First-principles data

MACE-MPA-0 (machine-learned potential) gives Al4NiRu3 in Cmmm (uniaxial strain ε = +1.6% along [001]) an atomic volume of 13.4 Å³/atom. DD-RSH-CAM predicts that tetragonal SrHfO3 in I4/mcm has a calculated energy gap of 6.82 eV. Experimentally, SrHfO3 (cubic perovskite, Pm-3m) has a band gap of 6.1 eV. r2SCAN+D3(BJ) gives Hf3SSeTe4 in P3m1 ((0001) plane strained biaxially by +0.8%) an average DOS within approximately ±0.2 eV of the Fermi level of 0.128 states/eV per atom, a total energy per atom referenced to zero strain of 1.209 meV/atom and a mean in-plane normal stress in the tension-positive convention of 0.933 GPa. TM gives ordered Zr0.5Ti0.5PtPd2 in P4/mmm (remark: doubtful: it includes the strain energy of another functional's geometry) an E_f of -0.80 eV/atom. DFT-HSE06 gives ordered Zr0.5Ti0.5GeO4 in I-4 ((001) plane strained biaxially by -1.2%) (remark: doubtful) a reciprocal of the direction-averaged inverse hole effective mass of 1.555 mₑ. rev-vdW-DF2 gives TeSeO4 in C2 an atomic volume of 15.6 Å³/atom. Measurements on TeSeO4 (P1) find a volume of 15.14 Å³/atom (diffraction). DFT-PBEsol gives FeZrBC in P4/nmm (remark: not the ground state) a magnetic moment of 0.31 μ_B/atom. r2SCAN+rVV10 predicts that CI3F in Pnma (at 4.5 GPa) has an atomic volume of 25.4 Å³/atom. DFT-PBEsol predicts that Mo3Co5 in P4/mmm (remark: not the ground state; doubtful: the run may have ended in a false, metastable or unconverged electronic or spin state) has an atomic volume of 12.1 Å³/atom. DFT-r2SCAN predicts that Zn4TaSc in P63mc has an atomic volume of 15.5 Å³/atom. BEEF-vdW predicts that Rh7Mn in Fm-3m has a magnetic moment of 0.00 μ_B/atom. MEAM (force field) predicts that CuPt5 in Cmmm has a lowest ω_opt(Γ) (< 0 if imaginary) of 101.6 1/cm.